Simulation summary

[HSE06 hybrid DFT] Cl2 Ge1 (P-3, no. 147): calculated bandgap energy = 3.60 eV
[HSE06 hybrid DFT] Bi1 I1 S1 (P4/nmm, no. 129): calculated bandgap energy = 0.85 eV; vs experiment: Bi1 I1 S1 (Pnma): band gap 1.5 eV (powder, room-temperature diffuse reflectance)
[HSE06 hybrid DFT] KAg2AuO2 (Ibam): calculated bandgap energy = 1.79 eV
[HSE06 hybrid DFT] H2 Li1 Na1 (R-3m, no. 166): calculated bandgap energy = 5.14 eV
[DFT (PBE)] K1 Pt2 (Fd-3m, no. 227): calculated bandgap energy = 0.00 eV
[r2SCAN meta-GGA] trigonal SrGe2: calculated bandgap energy = 0.00 eV
[HSE06 hybrid DFT] Cu1 F1 Sr1 Te1 (P4/nmm, no. 129): calculated bandgap energy = 2.54 eV
[r2SCAN meta-GGA] As1 Na3 S4 (I-42m, no. 121): calculated bandgap energy = 2.67 eV
[HSE06 hybrid DFT] zinc-blende ZnSe (F-43m, no. 216): calculated bandgap energy = 2.42 eV; vs experiment: band gap 2.67 eV (300 K, direct)
[HSE06 hybrid DFT] O2 Rb1 Y1 (P63/mmc, no. 194): calculated bandgap energy = 5.38 eV
[HSE06 hybrid DFT] Li3 N4 Na1 Zr2 (P3m1, no. 156): calculated bandgap energy = 1.82 eV
[DD-RSH-CAM with spin-orbit coupling] NaAlTe2 (I4/mcm): calculated bandgap energy = 2.22 eV
[HSE06 hybrid DFT] F1 Nb1 O3 Sn1 (Cc, no. 9): calculated bandgap energy = 2.89 eV
[HSE06 hybrid DFT] Ba1 Ga2 Te4 (Cccm, no. 66): calculated bandgap energy = 1.21 eV
[HSE06 hybrid DFT] Ir2 S3 (R-3c, no. 167): calculated bandgap energy = 2.03 eV
[HSE06 hybrid DFT] A-type Sc2O3: calculated bandgap energy = 5.15 eV; vs experiment: Sc2O3 (bixbyite, Ia-3): band gap 6.3 eV